First-principles data

[GGA-PBE] B31 nickel monosilicide: lattice constant a = 5.186 Å, lattice constant b = 3.356 Å, lattice constant c = 5.619 Å, density = 5.894 g/cm³, mean distance to the nearest neighbour = 2.287 Å, shortest distance from Si to its first shell of neighbours = 2.287 Å [observed: a = 5.175, b = 3.332, c = 5.609 Å (diffraction, on the paper's own axes), density = 5.86 g/cm³ (B31 (MnP type))]
[PBE+rVV10L] YFeNi₄C₈ (F4̄3m, #216) (remark: doubtful: it includes the strain energy of another functional's geometry): energy of formation = 0.83 eV per atom